Computed values

At the optB86b-vdW level, W2Nb intermetallic in #63 shows a computed VBM–CBM gap of 0.00 eV.

At the r2SCAN meta-GGA level, the calcium strontium antimonide CaSrSb in #139 shows an average volume per atom of 34.7 Å³ per atom.

At the r2SCAN+D3(BJ)-ATM level, As1 O5 Ta1 in #85 shows a CBM effective mass of 0.67 mₑ.

At the PET-MAD-S 1.6 (machine-learned potential) level, CaTiPt2Al intermetallic in #119 shows a lowest optical phonon frequency at Γ (imaginary shown as negative) of 105.3 cm-1.

According to DFT (PBEsol), MnNi2Ga intermetallic in #123 has a lowest optical phonon frequency at Γ (imaginary shown as negative) of 168.7 cm-1.

At the r2SCAN meta-GGA level, TaMo6 intermetallic in #166 (+2% (0001) biaxial strain) shows an a of 4.572 Å, a lattice parameter c of 18.86 Å, a mass density of 11.04 g/cc, an average nearest-neighbor distance of 2.672 Å, a minimum first-shell coordination distance d_min of Ta of 2.722 Å and a longest Ta bond length in the first coordination shell of 2.797 Å.

According to r2SCAN meta-GGA, Hf2GaN in Cm has an average volume per atom of 15.4 Å³ per atom.

According to B3LYP, NiSnO3 in R-3 has a computed VBM–CBM gap of 3.42 eV.

At the DFT (PBEsol) level, HfNiPtPd intermetallic in #47 (in the unit cell of HfRhPtPd) shows a magnetic moment of 0.00 μ_B/atom.

According to PBEsol+DMFT, D019 Ti3Ga in #194 has a computed VBM–CBM gap of 0.00 eV.

According to rVV10, the copper aluminum silicide CuAl6Si2 in #189 has a formation energy per atom of 0.06 eV per atom.

According to r2SCAN meta-GGA, Pb1 Se2 Te3 Zn4 in #12 (remark: without LO-TO splitting) has a highest phonon wavenumber at q = 0 (without LO–TO splitting) of 173 cm-1.

According to PET-OMat-S (machine-learned potential), the tin lead silicide Sn4PbSi3 in #160 has an average volume per atom of 30.8 Å³ per atom.

According to r2SCAN meta-GGA, the barium magnesium bismuth fluoride BaMgBiF in #129 (+2% (001) biaxial strain) has an average volume per atom of 27.4 Å³ per atom.

At the DFT (PBEsol) level, chalcopyrite zinc germanium diarsenide ((001)-plane biaxial strain: +3.6%, cell clamped out of plane) (remark: without LO-TO splitting) shows a highest phonon wavenumber at q = 0 (without LO–TO splitting) of 245 cm-1. In the lab, unstrained ZnGeAs2 (I-42d) shows a highest zone-centre phonon of 276 cm⁻¹ (room-temperature micro-Raman).

According to HSE06+D3, F1 H1 O1 in #19 (at p = 2 GPa) has a computed VBM–CBM gap of 6.44 eV.